Computed values

1T-stannic selenide (No. 164), 2D sheet, 3-layer stack; r2SCAN+rVV10; theoretical Eg: 0.90 eV; vs experiment: bulk SnSe2 (P-3m1): band gap = 1.02 eV
NbSSe (Pm), sheet, 2 layers; DFT (r2SCAN); theoretical Eg: 0.00 eV
TaPtSi2 (No. 31); DFT (PBEsol); theoretical Eg: 0.00 eV
PbSbAsO6 (P312), (11-20) surface, 7.7 Å film; DFT-LDA; theoretical Eg: 2.35 eV
GaAl2P2N (Imm2); DFT (PBEsol); theoretical Eg: 0.76 eV
(110) gallium monophosphide surface, 3.8-Å-thick slab; MS2; theoretical Eg: 2.09 eV; vs experiment: bulk GaP (F-43m): band gap = 2.26 eV (300 K)
(11-20) Cd2Hg2SeTe3 surface (No. 156), 4.5-Å-thick slab; AM05; theoretical Eg: 2.15 eV
(11-20) HgZnSSe surface (No. 156), 10.1-Å-thick slab; RPBE; theoretical Eg: 1.41 eV
(001) orthorhombic bismuth triselenide surface, 17.1-Å-thick slab; HSE06@PBE; theoretical Eg: 1.54 eV; vs experiment: bulk Bi2Se3 (tetradymite, R-3m): band gap = 0.27 eV (298 K)
(101) MoNi surface (No. 123), 10.7-Å-thick slab; DFT (PBEsol); theoretical Eg: 0.00 eV
ScGe2SbSe5 (No. 156); DFT (r2SCAN); theoretical Eg: 0.70 eV
TlGaSSe (No. 156); HSE06@PBE (remark: doubtful: the step to a band edge, which was taken from another method's bands, may not hold here); theoretical Eg: 0.00 eV